{"formula": "BaS2", "sg": "Immm", "case": "+3.6% biaxial strain in the (010) plane", "xc": "AM05", "remark": "without LO-TO splitting", "highest-frequency Γ mode without LO–TO splitting [cm⁻¹]": 487, "experiment": "BaS2 (C2/c): highest zone-centre phonon = 474 cm⁻¹ (nanostructure, Raman)"}
{"formula": "KSnSb", "sg": "R3m", "xc": "PET-OMat-S+D3(BJ) (machine-learned potential)", "remark": "without LO-TO splitting", "highest-frequency Γ mode without LO–TO splitting [cm⁻¹]": 168}